Simulation summary

With GGA-PBE, we obtain for a (11-20) slab of rhombohedral Pb3Si5 (space group R3m) (10.7 Å film) an average nearest-neighbor distance of 2.527 Å, a height difference between the highest and lowest nuclei in the film of 9.715 Å and a separation of the closest pair of atoms of 2.283 Å.
Calculations on InGaAs2 (space group P3m1) with PET-OMat-S (machine-learned potential) yield a cell volume per atom of 26.8 A^3/atom.
Calculations on trigonal WSSe (space group P-3m1) with rev-vdW-DF2 yield a theoretical Eg (direct) of 1.673 eV. When WSSe (alloy, P63/mmc) is measured, the optical gap is 1.77 eV (1 layer, micro-photoluminescence peak).
With GGA-PBEsol, we obtain for orthorhombic Sn8AuPt (space group C222) a formation energy of -0.23 eV per atom.
Calculations on a (110) surface slab of CuAu (about 10 Å thick, with Ni for the outermost Au) with DFT-LDA (remark: doubtful) yield a D(E) averaged from about 0.2 eV below to about 0.2 eV above EF of 0.477 states/eV per atom.
With HSE06@PBE, we obtain for a two-dimensional (2D) nanosheet of monoclinic Ge5SiP6 (space group Cm) (2 layers) a CBM depth below vacuum of 3.87 eV.
With r²SCAN, we obtain for monoclinic NbTaN2 (space group Pm) a cell volume per atom of 11.4 A^3/atom.
With SevenNet-l3i5 (machine-learned potential), we obtain for the point defect Li_Au in cubic AuIrMo6 (space group Pm-3) (1 in 4) a ΔE_sub of 0.59 eV.
Calculations on a (010) slab of orthorhombic Al4WTi (space group Amm2) (3.8 Å film) with GGA-PBEsol yield a γ_surf of 1.97 J/m2.
With GGA-PBE, we obtain for a (0001) slab of C40 NbSi2 (space group P6_222) (6.6 Å film) a D(E) averaged from about 0.2 eV below to about 0.2 eV above EF of 0.876 states/eV per atom.
With GGA-PBE, we obtain for the (10-10) surface of CoAl (space group R-3m) (6.2 Å film) a net magnetic moment μ of 0.34 μB per atom.
Calculations on a (010) slab of orthorhombic PbSiGe2 (space group Pmn2_1) (8.5 Å film) with GGA-PBE yield a γ_surf of 0.54 J/m2.